spinel CdIn$_{2}$O$_{4}$, neutral interstitial H atom (H$_\text{i}$), 28-atom supercell / PBE+D3(BJ) / calculated largest energy gap near the Fermi level: 0.759 eV / calculated ε(lowest unoccupied) − ε(highest occupied): 0.000 eV
α-PbO2-type TiO$_{2}$, Ga incorporated on the Ti sublattice (GaTi), dopant: Ga, 12.5% / PBE0 (remark: doubtful: the moment doesn't fit the electron count, so bands are partly filled on this k-mesh) / calculated largest energy gap near the Fermi level: 3.399 eV / calculated ε(lowest unoccupied) − ε(highest occupied): 0.000 eV / net μ$_{spin}$ per cell: 0.750 μB / maximum spin magnetic moment on a single atom: 0.211 μB; vs measured: TiO2 (Pbcn): band gap = 3.18 eV (powder, nanostructure, valence-loss EELS and UV-VIS diffuse reflectance)
InAlSb2 (space group R3m) / LDA / calculated largest energy gap near the Fermi level: 0.476 eV / calculated ε(lowest unoccupied) − ε(highest occupied): 0.476 eV
cubic BaSnO$_{3}$ (space group No. 221), neutral Ba-site vacancy (VBa), 40-atom supercell / PBE+D3 / calculated largest energy gap near the Fermi level: 0.475 eV / calculated ε(lowest unoccupied) − ε(highest occupied): 0.000 eV; vs measured: undoped BaSnO3 (perovskite, Pm-3m): band gap = 3.0 eV (approximate)
Hf$_{3}$ZrO$_{8}$ (space group No. 38), neutral O-site vacancy (VO) (site 3 of 6), 24-atom supercell / PBE0@PBE / calculated largest energy gap near the Fermi level: 3.641 eV / calculated ε(lowest unoccupied) − ε(highest occupied): 2.827 eV
In$_{3}$GaAl$_{2}$N$_{6}$ (space group No. 156), neutral Al on the In site (AlIn) (site 2 of 3), 36-atom supercell / PBEsol / calculated largest energy gap near the Fermi level: 0.624 eV / calculated ε(lowest unoccupied) − ε(highest occupied): 0.624 eV
Cd$_{2}$HgS$_{3}$ (space group No. 119), Au incorporated on the Hg sublattice (AuHg), 1-in-5 replacement / LDA / calculated largest energy gap near the Fermi level: 0.328 eV / calculated ε(lowest unoccupied) − ε(highest occupied): 0.000 eV
MgTaNbO$_{6}$ (space group No. 102) / HSE06@PBE / calculated largest energy gap near the Fermi level: 4.388 eV / calculated ε(lowest unoccupied) − ε(highest occupied): 4.388 eV
MgZn2O3 (space group P3m1), neutral O vacancy (site 6 of 6), 36-atom cell / HSE06@PBE / calculated largest energy gap near the Fermi level: 2.613 eV / calculated ε(lowest unoccupied) − ε(highest occupied): 2.613 eV; vs measured: MgZn2O3 (alloy, P63mc): band gap = 3.99 eV (film, optical transmission)
ScLuAl$_{2}$O$_{6}$ (space group No. 164), Cl incorporated on the O sublattice (ClO) (site 1 of 3), 1-in-18 replacement / HSE06 / calculated largest energy gap near the Fermi level: 4.904 eV / calculated ε(lowest unoccupied) − ε(highest occupied): 0.000 eV / net μ$_{spin}$ per cell: 1 μB / maximum spin magnetic moment on a single atom: 0.192 μB
Li3Cl2Br (space group C2/m), Te substituting for Br, 1 in 5 / PBEsol (remark: doubtful: it relaxed to a cell whose proportions differ from the given one's by over 8%) / calculated largest energy gap near the Fermi level: 3.504 eV / calculated ε(lowest unoccupied) − ε(highest occupied): 0.529 eV
β-Si$_{3}$N$_{4}$, neutral N-site vacancy (VN) (site 1 of 2), 28-atom supercell / r2SCAN / calculated largest energy gap near the Fermi level: 2.460 eV / calculated ε(lowest unoccupied) − ε(highest occupied): 0.000 eV; vs measured: undoped Si3N4 (amorphous): band gap = 5.0 eV (approximate value)
MgZn$_{3}$O$_{4}$ (space group No. 221), P incorporated on the O sublattice (PO) (next to 2 Mg and 4 Zn), 1-in-16 replacement / PBEsol / calculated largest energy gap near the Fermi level: 0.470 eV / calculated ε(lowest unoccupied) − ε(highest occupied): 0.000 eV; vs measured: MgZn3O4 (alloy, P63mc): band gap = 3.83 eV (film, optical absorption)
YIn$_{2}$AlO$_{6}$ (space group No. 146), neutral interstitial H atom (H$_\text{i}$), 40-atom supercell / RPBE / calculated largest energy gap near the Fermi level: 2.537 eV / calculated ε(lowest unoccupied) − ε(highest occupied): 0.000 eV
O3-CoLiO2, chlorine dopant on an oxygen site, 1 in 14 / WC / calculated largest energy gap near the Fermi level: 0.560 eV / calculated ε(lowest unoccupied) − ε(highest occupied): 0.000 eV
Cs2CoNiCl6 (space group P-3m1) / PBE / calculated largest energy gap near the Fermi level: 0.565 eV / calculated ε(lowest unoccupied) − ε(highest occupied): 0.565 eV
KLiTe (space group No. 129), neutral Te self-interstitial (Te$_\text{i}$), 24-atom simulation cell, +1.5% equibiaxial strain parallel to (001) / AM05 / calculated largest energy gap near the Fermi level: 1.568 eV / calculated ε(lowest unoccupied) − ε(highest occupied): 1.568 eV
Ga$_{2}$Al$_{2}$GeO$_{8}$ (space group No. 8), neutral Al-site vacancy (VAl) (4-fold site), 26-atom supercell / PBE / calculated largest energy gap near the Fermi level: 2.470 eV / calculated ε(lowest unoccupied) − ε(highest occupied): 0.000 eV
SiGe (space group No. 156) / GFN1-xTB (tight binding) / calculated largest energy gap near the Fermi level: 0.211 eV / calculated ε(lowest unoccupied) − ε(highest occupied): 0.211 eV; vs measured: Si0.5Ge0.5 (alloy, amorphous): optical gap = 1.43 eV (film, hydrogenated a-Si,Ge:H, about 50 at.% Ge, magnetron sputtered, Tauc plot)
ZnWO$_{4}$ (space group No. 13) / HSE06@PBE / calculated largest energy gap near the Fermi level: 4.656 eV / calculated ε(lowest unoccupied) − ε(highest occupied): 4.656 eV
Th$_{2}$N$_{2}$Se (space group No. 139) / PBEsol / calculated largest energy gap near the Fermi level: 1.736 eV / calculated ε(lowest unoccupied) − ε(highest occupied): 1.736 eV
MgZnO$_{2}$ (space group No. 164), neutral Mg on the Zn site (MgZn) (site 1 of 2), 48-atom supercell / HSE06@PBE / calculated largest energy gap near the Fermi level: 3.958 eV / calculated ε(lowest unoccupied) − ε(highest occupied): 3.958 eV; vs measured: Mg0.5Zn0.5O (alloy): band gap = 4.5 eV (film)
HfZrSi$_{2}$O$_{8}$ (space group No. 82), Ga incorporated on the Si sublattice (GaSi) (site 1 of 2), 1-in-4 replacement / PBE / calculated largest energy gap near the Fermi level: 4.291 eV / calculated ε(lowest unoccupied) − ε(highest occupied): 0.000 eV
BaPbSn$_{2}$F$_{8}$, neutral F-site vacancy (VF) (site 3 of 4) in a sheet, 24-atom supercell / HSE03 (remark: doubtful: a hybrid seldom loses a moment, so this one has probably kept a false state from its start) / calculated largest energy gap near the Fermi level: 3.350 eV / calculated ε(lowest unoccupied) − ε(highest occupied): 0.000 eV / net μ$_{spin}$ per cell: 0.000 μB / maximum spin magnetic moment on a single atom: 0.000 μB